| Crystal | Symmetry | System | Theory | Remark | Atomic volume [Å³/atom] | experiment |
|---|---|---|---|---|---|---|
| V2TaAsS6 | Cm | - | PBE+D3(BJ) | - | 19 | - |
| CdZnSe2 | P3m1 | - | GGA-PBE | - | 27 | - |
| ScTaCO | P-6m2 | - | MACE-MPA-0 (machine-learned potential) | - | 11 | - |
| tetragonal WO3 | P4/nmm | - | GGA-PBEsol | - | 14 | volume = 13.83 Å³/atom (diffraction) |
| Mg4As2Te | P-6m2 | - | revPBE+D3(BJ) | - | 29 | - |
| Se | P3_121 | +1% uniaxial strain along [11-20] | r2SCAN+D3(BJ) | doubtful: it relaxed to a cell whose proportions differ from the given one's by over 8% | 27 | unstrained Se (P3121): volume = 26.10 Å³/atom (diffraction) |
| Si | C2/m | - | LDA | - | 20 | Si (Fd-3m): volume = 20.02 Å³/atom (300 K, diffraction) |
| HFeS2 | Cmcm | at 9 GPa | GGA-PBE | doubtful | 13 | - |
| Ti7NiSi8 | Cm | -1.5% biaxial strain in the (001) plane | SevenNet-l3i5 (machine-learned potential) | - | 15 | - |
| Y2ScInN4 | R3m | -1.5% biaxial strain in the (0001) plane | GGA-PBE | - | 13 | - |
| Ge3SSeTe | P3m1 | -1.5% biaxial strain in the (11-20) plane | PET-OMat-S (machine-learned potential) | - | 24 | - |
| ZnSe | - | - | PBEsol+D3(BJ) | - | 22 | volume = 22.76 Å³/atom (diffraction) |
| Sc3BSn | Pm-3m | +2% uniaxial strain along [111] | GGA-PBE | - | 20 | unstrained Sc3BSn (Pm-3m): volume = 19.10 Å³/atom (diffraction) |
| Ru3Rh | Pmm2 | - | GGA-PBEsol | - | 13 | - |
| L12 TaRh3 | - | - | GGA-PBE | - | 15 | volume = 14.38 Å³/atom (diffraction) |
| In4PAs2Sb | Pmm2 | - | PET-OMat-S+D3(BJ) (machine-learned potential) | - | 29 | - |
| SnGe | P63/mmc | - | r²SCAN | - | 24 | - |
| AgIn | R-3m | +1% biaxial strain in the (0001) plane | PET-MAD-S 1.6 (machine-learned potential) | - | 21 | - |
| MoSi | P2_13 | +1.2% biaxial strain in the (110) plane | GGA-PBE | - | 15 | - |
| CoNiSi4 | P4/mmm | -0.75% uniaxial strain along [100] | GFN1-xTB (tight binding) | - | 14 | - |
| CdIn2SnO6 | P-6m2 | - | GGA-PBEsol | - | 14 | - |
| A15 V3Si | Pm-3n | - | AM05 | - | 13 | volume = 13.30 Å³/atom (diffraction) |
| tetragonal AgGaS2 | - | - | PET-OMat-S (machine-learned potential) | - | 22 | volume = 21.15 Å³/atom (diffraction) |
| InGaAlP3 | Cm | +1% uniaxial strain along [010] | PET-MAD-S 1.6 (machine-learned potential) | - | 22 | - |